According to r²SCAN+U, CrAsO4 (space group Cm) has a calculated direct band gap of 0.77 eV. According to PBE, CoCl2 (space group R-3m) has a maximum local magnetic moment of 2.51 Bohr magnetons, a magnetization of 0.00 T and a ferromagnetic stabilization energy relative to the lowest competing magnetic order of -1 meV per magnetic atom. As measured, it has an ordered moment of 3.1 μB (rhombohedral, for Co, neutron diffraction). At the r²SCAN+U level, uranyl dibromide (space group No. 12) shows a volume of 40 Å3/atom. According to HSE06, Ba2ReTcO6 (space group No. 225) has a maximum local magnetic moment of 1.57 Bohr magnetons and a magnetization of 0.00 T. At the r²SCANh level, half-Heusler LiMgP (space group No. 216) shows a magnetic moment of 0.0 μ_B/atom. According to PBE, LaOS (space group No. 64) has a volume of 20 Å3/atom. In experiments on LaOS (Cmce), the volume is 19.43 Å³/atom (diffraction). According to r2SCAN, Th2GeO6 (space group No. 15) has a magnetic moment of 0.0 μ_B/atom. According to r²SCAN+rVV10, KAlSe2 (space group No. 122) has a density of 3.33 g/cm³ and a cohesion energy of 3.81 eV atom⁻¹. At the r2SCAN level, RaOs2O6 (space group R3) shows a magnetic moment of 0.0 μ_B/atom. According to r2SCAN, AgMn2FeS4 (space group No. 121) has a magnetic moment of 0.6 μ_B/atom. According to r²SCAN+rVV10, KTaN2 (space group No. 194) has a calculated energy band gap of 1.4 eV. In the lab, KTaN2 (Pbca) shows a band gap of 2.5 eV (powder, diffuse reflectance). At the r2SCAN level, TiP2Se3S3 (space group P-3) shows a formation energy of -0.6 eV atom⁻¹.